How well do first-principles methods describe MgCO3 (R-3c)?

Lattice thermal conductivity at 300 K
- calculated, Boltzmann equation in PET-OMat, on a structure that the potential relaxed and DFT didn't, by the Boltzmann equation in a learned potential: 14.77 W/(m K)
- lab: 7.32 W/(m K) (thermal conductivity, polycrystal, 99% dense, 308 K, steady state)